- 1T-hafnium disulfide (space group P-3m1), +1.12% shear strain between [1-100] and [11-20]: PET-OMAD-S+D3(BJ) (machine-learned potential) (remark: without LO-TO splitting) highest Γ-point phonon frequency 336 cm⁻¹ [experiment: unstrained HfS2 (1T, P-3m1): highest zone-centre phonon = 337.4 cm⁻¹ (single crystal, 300 K, Raman scattering)]
- Sc2GaYN4 (space group Imm2): PET-OMat-S (machine-learned potential) (remark: without LO-TO splitting) highest Γ-point phonon frequency 638 cm⁻¹
- ZrO2 (zirconia) (space group P42/nmc), -0.5% biaxial strain in the (001) plane: PBEsol (remark: without LO-TO splitting) highest Γ-point phonon frequency 648 cm⁻¹ [experiment: unstrained ZrO2 (tetragonal, P42/nmc): highest zone-centre phonon = 648 cm⁻¹ (powder, Raman spectroscopy)]
- CdPbS2 (space group P4/mmm): LDA (remark: without LO-TO splitting) highest Γ-point phonon frequency 221 cm⁻¹
- Nb2P3Ta (space group Cmmm): MACE-MPA-0 (machine-learned potential) (remark: without LO-TO splitting) highest Γ-point phonon frequency 406 cm⁻¹
- Zn2PI (space group R3m): PET-MAD-S 1.6+D3(BJ) (machine-learned potential) (remark: without LO-TO splitting) highest Γ-point phonon frequency 367 cm⁻¹
- Fe6NiPt (space group P-6m2): EAM (force field) (remark: without LO-TO splitting) highest Γ-point phonon frequency 279 cm⁻¹
- In3Ga2AlP6 (space group C2), on the lattice of In3Ga2AlAs6: PBEsol (remark: without LO-TO splitting) highest Γ-point phonon frequency 345 cm⁻¹
- AgMo (space group Pm-3m): PET-OMat-S (machine-learned potential) (remark: without LO-TO splitting) highest Γ-point phonon frequency 166 cm⁻¹
- Ge2SSe (space group P4/mmm): optB88-vdW (remark: without LO-TO splitting) highest Γ-point phonon frequency 119 cm⁻¹
- rock-salt silver chloride: PBEsol (remark: without LO-TO splitting) highest Γ-point phonon frequency 118 cm⁻¹ [experiment: highest zone-centre phonon = 119 cm⁻¹ (25 K, far-infrared reflection)]
- A-type Y2O3 (space group P-3m1): PBEsol (remark: without LO-TO splitting) highest Γ-point phonon frequency 504 cm⁻¹ [experiment: Y2O3 (Ia-3): highest zone-centre phonon = 592 cm⁻¹ (powder, Raman)]